Within HSEsol, C2GeSZr4 (P-6m2, #187) is found to have a calculated band gap of 0.00 eV.

Within HSEsol, 2H-Se2W (uniaxial strain ∥ [11-20]: +1%, transverse dimensions constant) is found to have a calculated smallest direct gap of 1.855 eV. Measurements on unstrained Se2W (P63/mmc) find a smallest direct gap of 1.62 eV (300 K, piezoreflectance).

B2Nb4SnTe (P-6m2, #187) was studied in r2SCAN, where its volume equals 16.7 Å³ per atom.

Within TASK, ordered Mg0.4Cd0.6Se0.4Te0.6 (Imm2, #44) is found to have a mean electron mass of 0.22 electron masses.